{"formula": "Al2 As5 Ga3", "sg": "No. 8", "measured": "Al0.40Ga0.60As (alloy, F-43m): band gap = 1.92 eV (film, 296 K, band-edge photoluminescence peak energy, composition by AES)", "xc": "DFT-HSE06", "theoretical max. energy gap near E_F [eV]": 1.716, "theoretical ε(lowest unoccupied) − ε(highest occupied) [eV]": 1.716}
{"formula": "C4 Si1 Sn3", "sg": "No. 215", "case": "Va_C[0] center, periodic cell with 32 atoms", "xc": "DFT-PBE", "remark": "doubtful: the moment doesn't fit the electron count, so bands are partly filled on this k-mesh", "theoretical max. energy gap near E_F [eV]": 0.894, "theoretical ε(lowest unoccupied) − ε(highest occupied) [eV]": 0.000}
{"formula": "Ge1 Se2 Sn1", "sg": "No. 31", "xc": "DFT (LDA)", "remark": "doubtful", "theoretical max. energy gap near E_F [eV]": 0.597, "theoretical ε(lowest unoccupied) − ε(highest occupied) [eV]": 0.597}
{"formula": "Al3PAs2", "sg": "P3m1", "case": "neutral As-on-P antisite, 24-atom cell", "xc": "DFT-PBEsol", "theoretical max. energy gap near E_F [eV]": 1.178, "theoretical ε(lowest unoccupied) − ε(highest occupied) [eV]": 1.178}
{"formula": "calcite-type MgCO₃", "case": "Liᵢ[0] center, periodic cell with 40 atoms", "xc": "HSE06@PBE", "theoretical max. energy gap near E_F [eV]": 3.391, "theoretical ε(lowest unoccupied) − ε(highest occupied) [eV]": 2.952, "total spin moment m_s of the cell [μB]": 1, "largest local magnetic moment (spin contribution) [μB]": 0.244}
{"formula": "As2 K1 Mg2 Na1", "sg": "No. 25", "case": "S_As center (site 2 of 2), (100)-oriented, in-plane biaxial strain of -1.5%, 1 of 8 sites doped", "xc": "WC", "theoretical max. energy gap near E_F [eV]": 0.860, "theoretical ε(lowest unoccupied) − ε(highest occupied) [eV]": 0.000}
{"formula": "Al3 In1 O6", "sg": "No. 146", "case": "Zr_Al center (site 2 of 3), substitution level 1/12", "xc": "BLYP", "theoretical max. energy gap near E_F [eV]": 3.418, "theoretical ε(lowest unoccupied) − ε(highest occupied) [eV]": 0.000}
{"formula": "Ge1 N4 Si2", "sg": "No. 11", "case": "O_N center (site 3 of 4), substitution level 1/16", "xc": "DFT (LDA)", "remark": "doubtful: the moment doesn't fit the electron count, so bands are partly filled on this k-mesh", "theoretical max. energy gap near E_F [eV]": 2.043, "theoretical ε(lowest unoccupied) − ε(highest occupied) [eV]": 0.000}
{"formula": "Ga6 In2 Se7 Te1", "sg": "No. 156", "case": "Sn_Ga center (site 2 of 6), x_Sn = 16.7%", "xc": "r2SCAN+D3(BJ)", "theoretical max. energy gap near E_F [eV]": 0.253, "theoretical ε(lowest unoccupied) − ε(highest occupied) [eV]": 0.000}
{"formula": "Mg1 O2 Zn1", "sg": "No. 156", "case": "Zn_Mg[0] center, periodic cell with 36 atoms", "measured": "Mg0.5Zn0.5O (alloy): band gap = 4.5 eV (film)", "xc": "HSE06@PBE", "theoretical max. energy gap near E_F [eV]": 3.499, "theoretical ε(lowest unoccupied) − ε(highest occupied) [eV]": 3.499}
{"formula": "Bi1 Sb3 Se2 Te4", "sg": "No. 8", "case": "Teᵢ[0] center, periodic cell with 30 atoms", "xc": "PBEsol0", "theoretical max. energy gap near E_F [eV]": 1.033, "theoretical ε(lowest unoccupied) − ε(highest occupied) [eV]": 1.033}
{"formula": "As1 Ga6 P5", "sg": "No. 156", "case": "As_P[0] center (site 2 of 5), periodic cell with 36 atoms", "xc": "HSE06@PBE", "theoretical max. energy gap near E_F [eV]": 2.016, "theoretical ε(lowest unoccupied) − ε(highest occupied) [eV]": 2.016}
{"formula": "Hf1 O4 Si1", "sg": "No. 216", "measured": "Hf1 O4 Si1 (amorphous): band gap = 6.0 eV", "xc": "DFT-PBE", "theoretical max. energy gap near E_F [eV]": 4.959, "theoretical ε(lowest unoccupied) − ε(highest occupied) [eV]": 4.959}
{"formula": "Li1 N1 Sr1", "sg": "No. 131", "case": "Srᵢ[0] center, periodic cell with 24 atoms", "xc": "DFT-PBEsol", "theoretical max. energy gap near E_F [eV]": 0.282, "theoretical ε(lowest unoccupied) − ε(highest occupied) [eV]": 0.000}
{"formula": "Ge1 Sb2 Te4", "case": "isolated sheet", "xc": "DFT-PBE", "theoretical max. energy gap near E_F [eV]": 0.294, "theoretical ε(lowest unoccupied) − ε(highest occupied) [eV]": 0.294}
{"formula": "Mg3 Mn1 O4", "sg": "No. 12", "xc": "PBEsol0", "theoretical max. energy gap near E_F [eV]": 4.559, "theoretical ε(lowest unoccupied) − ε(highest occupied) [eV]": 4.559, "largest local magnetic moment (spin contribution) [μB]": 4.201}
{"formula": "S7 Se1 W4", "sg": "No. 156", "case": "Ta_W center (site 1 of 4), substitution level 1/16", "xc": "PBE+D3(BJ)", "theoretical max. energy gap near E_F [eV]": 0.511, "theoretical ε(lowest unoccupied) − ε(highest occupied) [eV]": 0.000}
{"formula": "Ba1 Cl1 K3 Se2", "sg": "No. 123", "case": "I_Cl center, substitution level 1/4", "xc": "HSE06@PBE", "theoretical max. energy gap near E_F [eV]": 1.825, "theoretical ε(lowest unoccupied) − ε(highest occupied) [eV]": 1.825}
{"formula": "Mg1 O3 Zn2", "sg": "No. 36", "measured": "Mg1 O3 Zn2 (alloy, P63mc): band gap = 3.99 eV (film, optical transmission)", "xc": "DFT-HSE06", "theoretical max. energy gap near E_F [eV]": 3.174, "theoretical ε(lowest unoccupied) − ε(highest occupied) [eV]": 3.174}
{"formula": "In2AlN3", "sg": "Cmc21", "case": "neutral N vacancy (next to 2 Al and 2 In), 24-atom cell", "xc": "DFT-PBE", "theoretical max. energy gap near E_F [eV]": 0.962, "theoretical ε(lowest unoccupied) − ε(highest occupied) [eV]": 0.000}
{"formula": "O4 Si1 Sn1", "sg": "No. 65", "case": "N_O center (4-fold site), x_N = 12.5%", "xc": "PBE0", "theoretical max. energy gap near E_F [eV]": 3.822, "theoretical ε(lowest unoccupied) − ε(highest occupied) [eV]": 3.822, "total spin moment m_s of the cell [μB]": 1, "largest local magnetic moment (spin contribution) [μB]": 0.632}
{"formula": "Hf1 O8 Si2 Zr1", "sg": "No. 119", "case": "Hf_Si[0] center (site 2 of 2), periodic cell with 36 atoms", "xc": "HSE06@PBE", "theoretical max. energy gap near E_F [eV]": 6.878, "theoretical ε(lowest unoccupied) − ε(highest occupied) [eV]": 6.878}
{"formula": "cuprite (Cu₂O)", "measured": "band gap = 2.0 eV (0 K)", "xc": "HSEsol", "theoretical max. energy gap near E_F [eV]": 1.997, "theoretical ε(lowest unoccupied) − ε(highest occupied) [eV]": 1.997}
{"formula": "natrotantite (Na₂Ta₄O₁₁)", "case": "Ag_Na center, substitution level 1/4", "measured": "undoped Na2Ta4O11 (R-3c): band gap = 4.3 eV (powder)", "xc": "mBJ", "theoretical max. energy gap near E_F [eV]": 3.375, "theoretical ε(lowest unoccupied) − ε(highest occupied) [eV]": 3.375}
{"formula": "CaZnC2O6", "sg": "R-3", "case": "Al substituting for C, 1 in 8", "xc": "PW91", "theoretical max. energy gap near E_F [eV]": 3.795, "theoretical ε(lowest unoccupied) − ε(highest occupied) [eV]": 0.000}
{"formula": "Cd1 Mg1 O3 Zn1", "sg": "No. 4", "xc": "DFT-r2SCAN", "theoretical max. energy gap near E_F [eV]": 1.441, "theoretical ε(lowest unoccupied) − ε(highest occupied) [eV]": 1.441}
{"formula": "O4 Si1 Ti1", "sg": "No. 13", "case": "N_O center (next to 2 Si and 1 Ti), x_N = 4.17%", "xc": "DFT-PBEsol", "theoretical max. energy gap near E_F [eV]": 1.415, "theoretical ε(lowest unoccupied) − ε(highest occupied) [eV]": 1.119}
{"formula": "Al1 Ga1 O3", "sg": "No. 155", "case": "Al_Ga[0] center, periodic cell with 40 atoms", "measured": "Al1 Ga1 O3 (alloy, R-3c): band gap = 6.45 eV (film, XPS energy-loss onset)", "xc": "DFT-HSE06", "theoretical max. energy gap near E_F [eV]": 6.026, "theoretical ε(lowest unoccupied) − ε(highest occupied) [eV]": 6.026}
{"formula": "Cd2 Hg1 S3", "sg": "No. 156", "xc": "HSE06@PBE", "theoretical max. energy gap near E_F [eV]": 1.173, "theoretical ε(lowest unoccupied) − ε(highest occupied) [eV]": 1.173}
{"formula": "Ga1 N8 Sc1 Y6", "sg": "No. 12", "case": "Sc_Y[0] center (site 1 of 3), periodic cell with 32 atoms", "xc": "B3LYP", "theoretical max. energy gap near E_F [eV]": 1.880, "theoretical ε(lowest unoccupied) − ε(highest occupied) [eV]": 1.880}
{"formula": "FePCl", "sg": "Pmn21", "xc": "PBE0", "theoretical max. energy gap near E_F [eV]": 2.944, "theoretical ε(lowest unoccupied) − ε(highest occupied) [eV]": 2.944}
{"formula": "CsRbGe2Br6", "sg": "Pm", "xc": "r2SCAN0", "theoretical max. energy gap near E_F [eV]": 4.913, "theoretical ε(lowest unoccupied) − ε(highest occupied) [eV]": 4.913}